## C6H16Al2Cl4N2 [P-1], +1% uniaxial strain along [010], other dimensions held
r2SCAN+D3(BJ) results
calculated minimum direct energy gap: 6.330 eV

## WVO5 [Cm]
PET-OMat-S (machine-learned potential) results
lowest zone-centre optic mode frequency (negative when imaginary): 92.25 cm-1

## defect chalcopyrite Ga2MnSe4, ε_[001] = +0.5%, uniaxial
WC results
largest atomic spin magnetic moment: 4.191 μ_B
experiment: unstrained Ga2MnSe4 (I-4): ordered moment 4.8 μB (for Mn, neutron powder diffraction at 4.2 and 3 K)

## wurtzite CdTe [P6_3mc], +1.6% (10-10) biaxial strain
r²SCAN results
cell volume per atom: 35.9 A^3/atom
experiment: unstrained CdTe (F-43m): volume 34.01 Å³/atom (diffraction)

## Pt2MoSe5Te [Cm], +1.5% strain along the [010] axis, no transverse cell relaxation
PBE0 results
calculated minimum direct energy gap: 1.045 eV

## CaAgAuSiTe3Se [P1]
evGW@r2SCAN results
calculated minimum direct energy gap: 2.266 eV

## ordered Mg0.375Hg0.625S [R3m]
HSE results
cell volume per atom: 24.7 A^3/atom

## Au2MoNb2 [I4/mmm]
r²SCAN results
DOS within ~0.2 eV of E_F: 0.524 states/eV per atom
polycrystalline shear modulus in the Voigt-Reuss-Hill approximation: 70.22 GPa
Hill-averaged Young's modulus: 189.0 GPa
second-order elastic constant C11: 290.3 GPa
second-order elastic constant C12: 175.2 GPa
second-order elastic constant C13: 156.2 GPa

## Sn3SbO4F3 [R3]
HSE results
cell volume per atom: 18.8 A^3/atom

## C12H16CdN2S8 [C2/m]
r2SCAN+D3(BJ) results
effective mass of electrons: 1.75 mₑ

## Rb2MgCl2Br2 [I4/mmm]
optPBE-vdW results
calculated E_gap: 4.27 eV

## CdUCa2O6 [Fm-3m]
GGA-PBEsol results
formation enthalpy: -2.46 eV atom⁻¹

## PbCd2HgSe4 [Ama2]
GGA-PBEsol results
hole eff. mass (directional harmonic avg.): 0.762 mₑ
ΔE relative to the I-42m configuration: 0.666 meV per atom

## Li5PTe [P4/mmm]
HSE results
ρ_calc: 2.714 g/cm³
average nearest-neighbor distance: 2.663 Å
a: 4.279 Å
lattice parameter c: 6.457 Å
average distance from the Te site to its 8 nearest neighbors: 2.705 Å

## PdCo2VN [P4/mmm]
PBEsol+DMFT results
maximum long-time d-shell magnetic moment in the paramagnetic phase: 0.645 μ_B
max. instantaneous d moment: 1.912 μ_B
mass enhancement m*/m: 1.990

## HgPd8Ge2 [C2/m]
HSE results
calculated E_gap: 0.00 eV

## HgZnAs2P2 [P1], C2 configuration, 67% heteroatomic pairs
GGA-PBEsol results
DOS within ~0.4 eV of E_F: 0.076 states/eV per atom

## Ti4Mn [I4/m]
GGA-PBEsol results
second-order elastic constant C33: 269.9 GPa
second-order elastic constant C44: 38.82 GPa
ν (Hill average): 0.334
longitudinal sound velocity v_l (polycrystalline): 6.078 km s⁻¹
shear sound speed (polycrystalline): 3.035 km s⁻¹
elastic Debye temperature θ_D: 410.4 K

## TaCs3S4 [I-42m]
DFT-LDA results
hole eff. mass (directional harmonic avg.): 1.659 mₑ

## Pb4La3 [Immm]
GGA-PBEsol results
formation enthalpy: -0.49 eV atom⁻¹
experiment: Pb4La3 (phase not stated): formation enthalpy -448.1 kJ/mol (direct isoperibol calorimetry)

## MoRuCo [Amm2], -1% biaxial strain in the (001) plane
MGGAC results
DOS within ~0.2 eV of E_F: 0.864 states/eV per atom

## MgSiSbAs [I2_12_12_1]
GGA-PBEsol results
effective mass of electrons: 0.14 mₑ

## Ni5Ti [F-43m]
EAM (force field) results
polycrystalline shear modulus in the Voigt-Reuss-Hill approximation: 60.95 GPa
Hill-averaged Young's modulus: 158.8 GPa
second-order elastic constant C11: 203.6 GPa
second-order elastic constant C12: 98.92 GPa
second-order elastic constant C44: 67.49 GPa
ν (Hill average): 0.302

## ZnRu2V [Fm-3m]
MACE-MPA-0 (machine-learned potential) results
longitudinal sound velocity v_l (polycrystalline): 6.035 km s⁻¹
shear sound speed (polycrystalline): 3.071 km s⁻¹
elastic Debye temperature θ_D: 428.8 K

## GaCd2CuS4 [I-42m], -1.5% strain along the [001] axis, no transverse cell relaxation
r²SCAN results
hole eff. mass (directional harmonic avg.): 0.707 mₑ
strain energy E_s: 1.598 meV per atom
uniaxial stress (tension positive): -1.480 GPa

## Sc2Bi2BaS7 [R32]
r²SCAN results
cell volume per atom: 36.4 A^3/atom

## LaSr4Ba [Amm2]
r²SCAN results
DOS within ~0.2 eV of E_F: 1.574 states/eV per atom

## demicheleite-(Cl) (BiSCl) [Pnma]
DFT-LDA results
hole eff. mass (directional harmonic avg.): 0.621 mₑ

## In5AgLa [P4/mmm], -1.5% (001) biaxial strain
GGA-PBEsol results
cell volume per atom: 24.6 A^3/atom

## In3AlCd2S8 [R-3m]
GGA-PBEsol results
bulk modulus K: 75 GPa

## EuAuP [I-4m2]
GGA-PBEsol results
cell volume per atom: 21.3 A^3/atom
experiment: EuAuP (P63/mmc): volume 22.17 Å³/atom (diffraction)

## gamma-GaSe [R3m]
HSE06+D3 results
calculated E_gap: 1.89 eV
experiment: band gap 2.0 eV